First-principles data

AuCu4 (space group I4/m) by r2SCAN+SOC → density of states within about 0.2 eV of the Fermi level 0.285 states/eV per atom
rhombohedral LuInSe2 (lutetium indium selenide) (space group R3m, rhombohedral), (0001) in-plane biaxial strain of +0.5% by PET-MAD-S 1.6 (machine-learned potential) → volume 28 Å³/atom
Ga4AlAs3Sb2 (space group R3m), +2.4% biaxial strain in the (10-10) plane, other dimensions held by PET-OMAD-S+D3(BJ) (machine-learned potential) → lowest optical phonon at the zone centre (negative if imaginary) 35.75 cm⁻¹
tetragonal AgAlS2 (silver aluminium sulfide) (space group P-4m2, tetragonal), pressurized to 0.5 GPa by PBEsol → volume 21 Å³/atom [observed: AgAlS2 (P3m1) at ambient pressure: volume = 18.14 Å³/atom (diffraction)]
GeBiTe3 (space group P-31m) by SCAN+rVV10 → volume 34 Å³/atom
HgZn3O4 (space group P-4m2) by BLYP → volume 14 Å³/atom
tetragonal intermetallic ZrAl2Mn3 (space group P4/mmm, tetragonal) by HSE06 → bulk modulus 82 GPa
monoclinic ordered Sn0.4Ge0.6 (space group C2/m, monoclinic) by SOGGA → density of states within about 0.2 eV of the Fermi level 0.051 states/eV per atom
Ca4TeSe3 (space group R-3m) by AM05 → hole mass (harmonic mean over directions) 0.445 m_e
tetragonal CsRbNa2Se2 (cesium rubidium sodium selenide) (space group P4mm, tetragonal) by r2SCAN → lattice constant a 4.929 Å, lattice constant c 8.013 Å, density 3.602 g/cm³, mean distance to the nearest neighbour 3.167 Å
tetragonal ordered CdS0.6Te0.4 (space group I-4m2, tetragonal) by Stillinger-Weber (force field) (remark: without LO-TO splitting) → highest zone-center phonon 374 cm-1
monoclinic Pb4SSe2Te (space group P2/m, monoclinic) by HISS → calculated smallest direct gap 0.683 eV
monoclinic Cs2ScInTe4 (cesium scandium indium telluride) (space group C2, monoclinic) by PBEsol (remark: without LO-TO splitting) → highest zone-center phonon 262 cm-1
cubic Ba4PoTe3 (space group Pm-3m, cubic) by r2SCAN → mean electronic relative permittivity 5.469, long-wavelength refractive index (mean over directions) 2.339, birefringence (extraordinary less ordinary index) 0.000
HgCu3O2 (space group P2) by PBEsol → lowest optical phonon at the zone centre (negative if imaginary) 32.15 cm⁻¹
monoclinic Lu3LaN2Se2F2 (space group Cm, monoclinic), (010)-plane biaxial strain: +1%, cell clamped out of plane by PBEsol → energy relative to the unstrained cell 1.761 meV/atom, mean in-plane stress, positive in tension 1.485 GPa